RbK3N4F2 (space group Cm) / DFT-HSE06 / atomic volume: 19.7 Å³ per atom
HfRu3N4 (space group Pm-3m) / PET-OMat-S (machine-learned potential) / bulk modulus K: 280 GPa
Hf4Se3S5 (space group P3m1) / HSE06+D3(BJ) / atomic volume: 22.2 Å³ per atom
HfTi4S10 (space group C2/m) / r2SCAN+rVV10 / atomic volume: 19.9 Å³ per atom
Zr8Co2FeNi (space group P422) / DFT-r2SCAN / density of states N(E) averaged over approximately E_F ± 0.4 eV: 1.050 states/eV per atom
rutile SnO2, +3.6% [001] uniaxial strain / mBEEF / atomic volume: 12.3 Å³ per atom; vs lab value: unstrained SnO2 (P42/mnm): volume 11.91 Å³/atom (diffraction)
RbRhTe2 (space group R-3m), at the lattice parameters of KRhTe2 / DFT-HSE06 / calculated minimum direct band gap: 1.264 eV
CaZnBr2 (space group R-3m) / DFT-HSE06 / atomic volume: 45.8 Å³ per atom
SrMgSe2 (space group R-3m), +1.5% (0001) biaxial strain, out-of-plane dimension fixed / DFT (LDA) / E_strained − E_unstrained: 4.239 meV atom⁻¹ / average in-plane stress (tensile positive): 1.893 GPa
HfTaPt4 (space group Pmmm) / DFT-PBEsol / mass per unit volume: 19.28 g/cm³ / mean NN distance: 2.745 Å / a-axis lattice constant: 3.384 Å / lattice parameter b: 3.405 Å / c-axis length: 8.519 Å / avg. NN distance at the Ta site (12 neighbors): 2.874 Å
Ba2ReH7 (space group Cm) / DFT-PBEsol / enthalpy of formation: -0.46 eV atom⁻¹
SrSb3 (space group C2/m) / DFT (LDA) / calculated E_gap: 0.00 eV
Ca2ThS4 (space group Cmmm) / DFT-r2SCAN / longest Th–X distance (X = first-shell neighbor): 2.783 Å
Cu2ZnSnSe4 (space group I-42m), +2% biaxial strain in the (110) plane / GAM / frequency of the lowest Γ-point optical mode (negative values denote imaginary frequencies): 51.20 cm⁻¹
Sn2Ge5C (space group Cmm2), ε_biax = -0.8% in the (100) plane / DFT-r2SCAN / density of states N(E) averaged over approximately E_F ± 0.2 eV: 0.094 states/eV per atom / E_strained − E_unstrained: 1.397 meV atom⁻¹ / average in-plane stress (tensile positive): -1.275 GPa
ScMoN3 (space group Ama2), at the lattice parameters of YMoN3 / HSEsol / calculated E_gap: 1.47 eV
Pt2Cu3 (space group R-3m) / SevenNet-l3i5 (machine-learned potential) / enthalpy of formation: -0.12 eV atom⁻¹
Pt2Co4AlGa5 (space group I4/mmm) / DFT-r2SCAN (remark: without LO-TO splitting) / highest phonon wavenumber at q = 0 (without LO–TO splitting): 347 cm⁻¹
PbSi4C4Sn (space group P3m1), on the lattice of GeSi4C4Sn / DFT-PBEsol / mean NN distance: 1.931 Å / avg. NN distance at the Pb site (3 neighbors): 2.674 Å
SrLaNO (space group R3m) / DFT-r2SCAN / electron effective mass m*: 0.62 mₑ
Nb2Mo4CuPt (space group Pmmm) / DFT-r2SCAN / density of states N(E) averaged over approximately E_F ± 0.2 eV: 1.029 states/eV per atom
TaRu2Ag (space group I-4m2) / DFT-PBEsol / bulk modulus K: 254 GPa
PdCu4As (space group F-43m) / DFT-r2SCAN / density of states N(E) averaged over approximately E_F ± 0.2 eV: 0.413 states/eV per atom
La2SbTe (space group R-3m) / r2SCAN+SOC / atomic volume: 34.8 Å³ per atom
KSnFI2 (space group P21/m), -3% biaxial strain in the (001) plane / GW (G₀W₀@r2SCAN) / calculated minimum direct band gap: 4.197 eV
TaAl2 (space group P4/nmm) / WC / density of states N(E) averaged over approximately E_F ± 0.2 eV: 0.858 states/eV per atom
MgO / DFT-PBEsol / atomic volume: 9.4 Å³ per atom; vs lab value: volume 9.34 Å³/atom (296 K, diffraction)
CoNi2Ga (space group P4/mmm), -2% [001] uniaxial strain / DFT-HSE06 / density of states N(E) averaged over approximately E_F ± 0.2 eV: 0.311 states/eV per atom / near-E_F spin polarization: -17.48 % / largest atomic spin magnetic moment: 2.079 μ_B
AlY2LuO6 (space group P3m1) / MACE-MPA-0 (machine-learned potential) / frequency of the lowest Γ-point optical mode (negative values denote imaginary frequencies): -81.89 cm⁻¹
Mn2CoGe (space group F-43m), +1.5% shear strain between [110] and [001] / DFT-r2SCAN (remark: doubtful: the run may have ended in a false, metastable or unconverged electronic or spin state) / net magnetization: 2.23 μ_B/atom; vs lab value: unstrained Mn2CoGe (F-43m): saturation moment per atom 0.7475 μB (polycrystal, 5 K, SQUID)
CsNaSe (space group P-6m2) / RPA@r2SCAN / enthalpy of formation: -1.26 eV atom⁻¹
2H β-CuCNS / DFT-HSE06 / calculated minimum direct band gap: 3.659 eV; vs lab value: CuCNS (rhombohedral beta-CuCNS, R3m): smallest direct gap 3.84 eV (film, UV-vis absorption)